* Nb3WSe8 in Pm: optB86b-vdW crystal density 7.07 g/cm3, ΔE vs. competing phases 9 meV/atom, DOS(EF) 0.71 per eV per atom
* Li2MgSiTe4 in I-42m: HSE06 V/N 30.2 Å3/atom
* D019 Ni3In: r²SCAN shear elastic modulus 65 GPa, elastic modulus 173 GPa
* CsTeSe3 in P21/c: r2SCAN with independent particles and HSE06's gap, at long wavelengths long-wavelength birefringence in the independent-particle approximation 0.649, static refractive index in the independent-particle approximation 2.96
* Sr5P8 in C2/m, temperature: 600: HSE06 κL along c at 600 K (HSE06, phonon BTE) 1.17 W/m·K
* Mg4ZnSe5 in Cmc21, temperature: 300: r2SCAN+rVV10 phonon thermal conductivity κph in the direction where it is highest, from the Boltzmann equation with r2SCAN at 300 K 13.00 W/m·K, r2SCAN-BTE orientationally averaged lattice thermal conductivity at 300 K in the isotopically pure limit 11.88 W/m·K, four-phonon contribution to the total scattering rate of heat-carrying phonons at 300 K (BTE, r2SCAN) 15.2 %, phonon mean free path at 50% cumulative lattice thermal conductivity at 300 K (BTE, r2SCAN) 105.2 nm, r2SCAN-BTE κl ∥ a at 300 K 9.86 W/m·K, r2SCAN lattice thermal conductivity κL in the b direction at 300 K from the phonon Boltzmann equation 11.07 W/m·K
* CaW2O6 in Pnma, no spin: r2SCANh calculated bandgap energy 0.00 eV
* Ag2AlBS4 in I-4: HSE06 V/N 18.7 Å3/atom
* KPb4S5 in C2/m: r2SCAN+rVV10 degree of current spin polarization (negative when minority-spin dominated) 0.00 %, rms electron velocity at the Fermi level 2.75 10⁵ m/s, minimum directional plasma frequency 1.37 eV, electron mean free path–resistivity product λρ_0 39.9 10⁻¹⁶ Ω m², resistivity–mean free path product along the most favorable axis 29.3 10⁻¹⁶ Ω m², ρ0λ along the worst transport axis 68.3 10⁻¹⁶ Ω m²
* potassium fluoroboratoberyllate in R32: r2SCAN+rVV10 bulk modulus 55 GPa; vs experimental value: bulk modulus 32 GPa (synchrotron powder XRD to 9.7 GPa)
* Ti2ON2 in P1: r²SCAN bulk modulus 231 GPa
* Ca3SnN3 in R-3: G0W0 with spin-orbit coupling calculated bandgap energy 1.97 eV
* LaRhGa4 in Pmma: r2SCAN+rVV10 shear elastic modulus 46 GPa, elastic modulus 118 GPa
* BaZnSn in P63/mmc: r²SCAN heat of formation -0.64 eV per atom
* DyAsTe in Pnma: HSE06 (remark: 4f levels left out) calculated Eg (direct) 0.67 eV
* Ni3Si4 in R-3m: r²SCAN rms electron velocity at the Fermi level 8.55 10⁵ m/s, ωp (E ∥ a) 7.43 eV, unscreened plasma frequency along b 7.43 eV, plasma frequency ωp along c 4.73 eV
* Ag2ZnSiO4 in Pc, temperature: 300: HSE06 lattice thermal conductivity along the most conductive direction at 300 K from the Boltzmann transport equation with HSE06 1.06 W/m·K, direction-averaged LTC in the isotopically pure limit at 300 K (phonon BTE at the HSE06 level) 0.98 W/m·K, τ_4ph⁻¹/τ_tot⁻¹ for heat-carrying phonons at T = 300 K (HSE06, Boltzmann equation) 32.0 %, Λ at κ_cum/κL = 0.5 (HSE06 phonon BTE, 300 K) 13.4 nm, lattice thermal conductivity κa at 300 K (Boltzmann transport, HSE06 hybrid functional) 1.05 W/m·K, κph,b (300 K, HSE06 BTE) 0.88 W/m·K
* PuIn2Bi in P4/mmm: r²SCAN crystal density 10.55 g/cm3, ΔE vs. competing phases -17 meV/atom, energy of cohesion 3.03 eV per atom, DOS(EF) 0.62 per eV per atom
* Ti3S in Cmcm: r²SCAN crystal density 4.86 g/cm3, ΔE vs. competing phases -13 meV/atom, energy of cohesion 5.17 eV per atom, DOS(EF) 0.64 per eV per atom
* Hf4Zr3N8 in C2/m, (010) surface: r²SCAN specific surface energy 1.54 J/m^2
* InSiS3 in P-31m: HSE06 calculated Eg (direct) 2.91 eV
* PdPtTe in P4/nmm: r2SCAN+rVV10 degree of current spin polarization (negative when minority-spin dominated) 0.00 %, rms electron velocity at the Fermi level 4.61 10⁵ m/s, minimum directional plasma frequency 4.44 eV, electron mean free path–resistivity product λρ_0 12.0 10⁻¹⁶ Ω m², resistivity–mean free path product along the most favorable axis 11.8 10⁻¹⁶ Ω m², ρ0λ along the worst transport axis 12.6 10⁻¹⁶ Ω m²
* BiSb3Te6 in Pm: r2SCAN+rVV10 shear elastic modulus 19 GPa, elastic modulus 47 GPa; vs experimental value: Bi0.5Sb1.5Te3 (alloy, R-3m): shear modulus 21.1 GPa (initial sample before powdering, 4 mass% excess Te, ultrasonic), Young's modulus 48 GPa (polycrystal, spark plasma sintered, grain size about 0.5 um, pulse-echo)
* LaRuGe3 in I4mm: r²SCAN heat of formation -0.66 eV per atom
* LaZn9Al2 in I41/amd: r²SCAN crystal density 6.67 g/cm3, ΔE vs. competing phases 29 meV/atom, energy of cohesion 2.26 eV per atom, DOS(EF) 0.21 per eV per atom
* YPd5Sn in P4/mmm: r²SCAN V/N 18.0 Å3/atom
* YCuTe2 in P3m1, wavelength: 248: HSE06 index of refraction at λ = 248 nm (HSE06) 2.47, Δn at 248 nm (HSE06 bands) 0.025
* SrPdTeO6 in P312: r2SCAN+rVV10 calculated bandgap energy 2.12 eV
* Na2MnO3 in C2/m, wavelength: 214: HSE06 with independent particles, at long wavelengths HSE06 independent-particle refractive index in the long-wavelength limit 2.06, long-wavelength birefringence in the independent-particle approximation with HSE06 bands 0.173
* Sc5BS4 in I4/m, (001) slab: r²SCAN E_vac − EF 3.00 eV
* NdAg2Si2 in I4/mmm: r²SCAN twice the first moment of the Eliashberg function α²F(ω) 121.9 meV², logarithmic average phonon frequency ω_log in r2SCAN, including any spin-orbit correction 17.7 meV
* rubidium manganate(VI) in Pnma: r2SCAN+U calculated bandgap energy 0.35 eV